PET-OMAD-S (machine-learned potential) run on AsBiNb2S4 (P-3m1, no. 164) finished: V/N = 19.9 Å3/atom
PBE run on paraelectric LiNbO3 finished: unit cell dimension a = 5.223 Å, lattice parameter c = 13.79 Å, mass density = 4.523 g/cc, average nearest-neighbor distance = 1.989 Å, minimum Nb–neighbor distance d_min = 1.996 Å [measured: a = 5.138, c = 13.499 Å (diffraction); LiNbO3 (R3c): density 4.64 g/cm³ (298 K)]
PBE run on MgY2Te4 (P-6m2), +2% biaxial strain in the (0001) plane, other dimensions held finished: average nearest-neighbor distance = 2.895 Å, shortest Mg–neighbor distance in the first coordination shell = 2.890 Å, maximum distance from Mg to its first-shell neighbors = 3.075 Å
PBEsol run on O2Si (Ima2, no. 46) finished: heat of formation = -2.87 eV/atom [measured: O2Si (amorphous, glass): formation enthalpy -903.49 kJ/mol]
PBE run on Fe7Ni (P4/mmm, no. 123) finished: DOS near EF (about ±0.2 eV) = 1.101 states/eV per atom, near-EF spin polarization = -17.42 %, maximum site-projected spin moment = 2.686 μB
PBEsol run on Mo3Ni (Pm-3m, no. 221) finished: C44 = 147.7 GPa, Poisson's ratio from the Hill-averaged bulk and shear moduli = 0.352, longitudinal wave velocity of the polycrystalline aggregate = 6.074 km s⁻¹, polycrystalline shear wave velocity = 2.901 km s⁻¹, θD from elastic constants = 402.4 K
SevenNet-0 (machine-learned potential) run on NaLiTa2O6 (Pmm2) finished: K0 = 154 GPa
PBEsol run on GdO3Sc (Pnma, no. 62), ε_[010] = +1.6%, uniaxial finished: maximum distance from Gd to its first-shell neighbors = 2.910 Å, mean strain normal to the load axis = -0.423 %
optB88-vdW run on CaGa2 (P63/mmc, no. 194) (remark: doubtful: the pseudopotential, basis or grid may have caused an error; without LO-TO splitting) finished: highest-frequency Γ mode without LO–TO splitting = 245 cm-1
PET-OMAD-S (machine-learned potential) run on CrIn6O12 (R-3, no. 148) finished: V/N = 12.0 Å3/atom
RPBE run on BaO6SrZr2 (Amm2, no. 38) finished: heat of formation = -3.31 eV/atom
EAM (force field) run on ordered W0.5Mo0.5 (P2/m, no. 10), +1% isotropic strain within the (001) plane finished: elastic strain energy = 4.930 meV/atom, average of the two in-plane principal stresses (tension taken as positive) = 4.939 GPa